Calculated properties

In the lab, ZnRb2Br4 (Pna21) shows a volume of 35.64 Å³/atom (diffraction). With r²SCAN+rVV10, we obtain for beta-K2SO4-type ZnRb₂Br₄ a volume per atom of 34.0 Å³/atom.